MS-B86bl run on SrAuO2 (strontium gold oxide) (C2/m), -1.5% [010] uniaxial strain, lateral dimensions fixed (remark: doubtful) finished: hole conductivity effective mass (directional harmonic mean) = 1.504 m_0
r²SCAN run on VO2 (Fmm2), on the lattice of TaO2 finished: near-Fermi-level density of states (DOS, window half-width ≈ 0.2 eV) = 0.176 states/eV per atom, ⟨vF⟩ = 3.169 10⁵ m/s, spin polarization P close to the Fermi level = 96.46 %, maximum site-projected spin moment = 0.955 μB
GGA-PBEsol run on NbV2Pb6 (C222) finished: near-Fermi-level density of states (DOS, window half-width ≈ 0.2 eV) = 0.735 states/eV per atom, spin polarization P close to the Fermi level = 15.46 %, maximum site-projected spin moment = 1.618 μB
HSE12s run on NiAs-type NbS, under 5 GPa pressure finished: atomic volume = 14.8 Å³/atom [experimental value: NbS (P63/mmc) at ambient pressure: volume 15.42 Å³/atom (diffraction)]
SCAN0 run on MgSn2I6 (magnesium tin iodide) (C2/m), at the lattice parameters of MgGe2I6 finished: calculated Eg^dir = 3.309 eV
r²SCAN run on AgZnInSe3 (Cm) finished: atomic volume = 26.1 Å³/atom
vdW-DF-cx run on TiNbN2 (titanium niobium nitride) (P4/mmm), (001) in-plane biaxial strain of -0.8% finished: calculated VBM–CBM gap = 0.00 eV
HSE06 run on Ti3Si5Ge (C2) finished: E_form = -0.53 eV atom⁻¹
HSE06 run on FeSeO (P21/c), +2.4% biaxial strain in the (100) plane finished: strain energy per atom = 13.48 meV atom⁻¹, avg. in-plane stress (+ = tension) = 7.154 GPa
HSE06 run on ordered In0.4Al0.6As0.6Sb0.4 (Imm2), +1.5% (001) biaxial strain, out-of-plane dimension fixed finished: calculated VBM–CBM gap = 0.93 eV
HSE06 run on Ti-Au-Al compound TiAuAl (P63/mmc), +1.5% (10-10) biaxial strain, out-of-plane dimension fixed finished: near-Fermi-level density of states (DOS, window half-width ≈ 0.2 eV) = 0.574 states/eV per atom, strain energy per atom = 7.001 meV atom⁻¹, avg. in-plane stress (+ = tension) = 4.555 GPa
RPA@r2SCAN run on Mg2InN (magnesium indium nitride) (R-3m) finished: E_form = -0.55 eV atom⁻¹
vdW-DF3-opt1 run on Hf3V2C3N2 (I4/mmm) (remark: doubtful: it includes the strain energy of another functional's geometry) finished: E_form = -1.19 eV atom⁻¹
GGA-PBEsol run on defect chalcopyrite HgGa2Se4 (I-4), under uniaxial strain of +3% in the [001] direction finished: atomic volume = 25.6 Å³/atom
GGA-PBEsol run on Fe8Ag (I4/mmm), -3.6% biaxial strain in the (001) plane finished: atomic volume = 11.6 Å³/atom
SOGGA run on Fe-Ir compound Fe3Ir4 (I4/mmm) finished: net spin moment = 0.95 Bohr magnetons per atom
N12 run on Ir-Mn compound Ir4Mn (R-3m) (remark: not the ground state) finished: net spin moment = 0.18 Bohr magnetons per atom
r²SCAN run on PdPt2NiGe2 (palladium platinum nickel germanide) (P3m1), under 3 GPa pressure finished: near-Fermi-level density of states (DOS, window half-width ≈ 0.2 eV) = 0.362 states/eV per atom
SevenNet-l3i5 (machine-learned potential) run on YGeTaO6 (P-31c) finished: bulk modulus = 153 GPa
vdW-DF2 run on Cr3MnSe8 (chromium manganese selenide) (R-3m), (0001) in-plane biaxial strain of -3% finished: net spin moment = 0.80 Bohr magnetons per atom
GW (G0W0 from PBE) run on KSnAs (P63mc), on the lattice of KSnSb finished: calculated VBM–CBM gap = 0.39 eV [experimental value: unstrained KSnAs (P63mc): optical gap 0.65 eV (from a Tauc plot for an indirect gap, at an unstated temperature, by diffuse reflectance)]
HSE06 run on Mg2Hg2S3Se (R3m) finished: strong-absorption onset (α = 10 μm⁻¹) = 2.916 eV, reflectance at 589 nm = 18.46 %, n(589 nm) = 2.451, optical constant k at λ = 589 nm = 0.338, n(193 nm) = 2.445, optical constant k at λ = 193 nm = 0.950
r²SCAN run on Sr2CdGeN (P21/m), (001) in-plane biaxial strain of -3% finished: near-Fermi-level density of states (DOS, window half-width ≈ 0.2 eV) = 0.408 states/eV per atom, avg. in-plane stress (+ = tension) = -3.341 GPa
PBEsol+DMFT run on RuAlC (ruthenium aluminum carbide) (P21/m) finished: largest screened d-shell local moment in the paramagnetic phase = 0.113 μB, largest equal-time local magnetic moment of any d shell = 1.553 μB, quasiparticle mass enhancement 1/Z = 1.157